C6H4IN3 (Cmce): calculated and measured properties

Volume: calculated: r2SCAN+rVV10 12.74 Å³/atom | expt.: 13.14 Å³/atom (120 K, diffraction)